First-principles data

According to PBEsol, neutral oxygen in an interstitial position in rhombohedral AgCl6Na2Sb in #146 (40-atom cell, from the pure elements) has an energy of formation of 0.65 eV.
At the r2SCAN level, Ca substituting for Rb in CsRb2MgBr5 in Immm (1 in 8) (remark: doubtful) shows an energy of substitution of 1.58 eV.
According to MACE-MPA-0 (machine-learned potential), tetragonal GaNi2Ti2 in #127 has a V/N of 13.9 Å^3/atom.
According to HSE06, phosphorus incorporated on the carbon sublattice in CGaTi2 MAX phase in #194 (1 in 8) has an energy of substitution of 1.27 eV.
At the LDA level, the (110) surface plane of tetragonal InSbSn2 in #122 (9.3 Å film) (remark: doubtful: it includes the strain energy of another functional's geometry) shows an E_surf of 0.61 J/m².
At the r2SCAN+SOC level, a neutral barium vacancy defect in tetragonal Al4Ba2GaSi3 in #115 (30-atom cell) shows a D(E) averaged from about 0.4 eV below to about 0.4 eV above E_F of 0.271 states/eV per atom.
According to r2SCANh, S substituting for I in NbSe2IBr in P-1 (1 in 6) has a calculated largest energy gap near the Fermi level of 1.129 eV, a calculated electronic gap between occupied and empty levels of 1.129 eV, a total spin magnetic moment of the cell of 1 μB and a largest atomic spin magnetic moment of 0.535 μB.
According to HSE06, monoclinic lanthanum oxyorthosilicate has an a of 9.284 Å, a lattice constant b of 7.685 Å and a unit-cell edge length c of 6.977 Å. In the lab, it shows a = 9.332, b = 7.509, c = 7.033 Å (monoclinic X1, 298 K, P21/c setting, powder XRD, on the paper's own axes).
At the PBEsol level, the (10-11) surface plane of rhombohedral Zr2C (dizirconium carbide) in #166 (11.3 Å film) shows a D(E) averaged from about 0.2 eV below to about 0.2 eV above E_F of 0.675 states/eV per atom.
According to r2SCAN+rVV10, monoclinic PtSe8Sn2Ta in #6 has a D(E) averaged from about 0.4 eV below to about 0.4 eV above E_F of 0.218 states/eV per atom.
According to HSE06+D3, a 2D sheet of rhombohedral Hf3Se8Ti in #166 (1 layer) has a calculated minimum direct band gap of 0.891 eV.
At the HSE06 level, the (110) surface plane of tetragonal HfN5VZr3 in #107 (6.7 Å film) (remark: not the ground state) shows a calculated E_g of 0.00 eV.
According to EV93, a thin (110)-oriented layer of Co2Fe3Mn2 (about 11 Å thick (on the ordered crystal's own axes), with Ni for the outermost Co) has a D(E) averaged from about 0.2 eV below to about 0.2 eV above E_F of 1.164 states/eV per atom, a spin polarization near E_F of 3.89 % and a largest atomic spin magnetic moment of 2.651 μB.
At the HSE06 level, the (0001) surface of Mg2In3 in R-3m (12.2 Å film) shows a D(E) averaged from about 0.2 eV below to about 0.2 eV above E_F of 0.474 states/eV per atom.
At the PBEsol level, the (110) surface plane of tetragonal Al4NiPtRu2 in #99 (6.4 Å film) (remark: doubtful) shows a D(E) averaged from about 0.2 eV below to about 0.2 eV above E_F of 0.529 states/eV per atom.
At the r2SCAN level, antimony incorporated on the tin sublattice (3-fold site) in rhombohedral Ge2SSn2Te3 in #160 (1 in 8) shows an energy of substitution of 1.29 eV.
According to r2SCAN, neutral antisite titanium on the niobium sublattice (next to 1 C and 5 N) in tetragonal CN4Nb2Ti3 in #107 (50-atom cell, from the pure elements) has an energy of formation of -1.57 eV.
At the r2SCAN level, orthorhombic Ag6Ba3Ga8Pd2Sr in #42 shows a density of 7.029 g/cm3, an average nearest-neighbour interatomic distance of 2.790 Å, an a of 9.183 Å, a lattice constant b of 9.194 Å, a unit-cell edge length c of 21.46 Å and a mean nearest-neighbour (NN) distance of barium for a coordination number of 18 of 3.603 Å.
According to LDA, the (010) surface plane of orthorhombic As2GaIn4Sb3 in #44 (8.9 Å film) has a valence band maximum below the vacuum level of 4.66 eV.
At the r2SCAN+SOC level, a neutral silver vacancy defect in rhombohedral Ag2AuCa4 in #166 (28-atom cell, from the pure elements) (remark: doubtful: it includes the strain energy of another functional's geometry) shows an energy of formation of 0.72 eV.
At the r2SCAN level, the (001) surface plane of orthorhombic Ag2IrZn8 in #71 (17.0 Å film) shows a D(E) averaged from about 0.2 eV below to about 0.2 eV above E_F of 0.304 states/eV per atom.
According to WC, mercury incorporated on the zinc sublattice in cubic Au7Zn in #225 (1 in 4) has a D(E) averaged from about 0.4 eV below to about 0.4 eV above E_F of 0.306 states/eV per atom.
According to r2SCAN+SOC, the (100) surface plane of monoclinic C6Hf2Nb3Ti in #12 (14.3 Å film) (remark: doubtful) has a D(E) averaged from about 0.2 eV below to about 0.2 eV above E_F of 0.342 states/eV per atom.
According to r2SCAN+D3(BJ), a neutral gallium vacancy defect (site 6 of 6) in trigonal AlGa3P4 in #156 (48-atom cell) (remark: doubtful) has a total spin magnetic moment of the cell of 0.990 μB.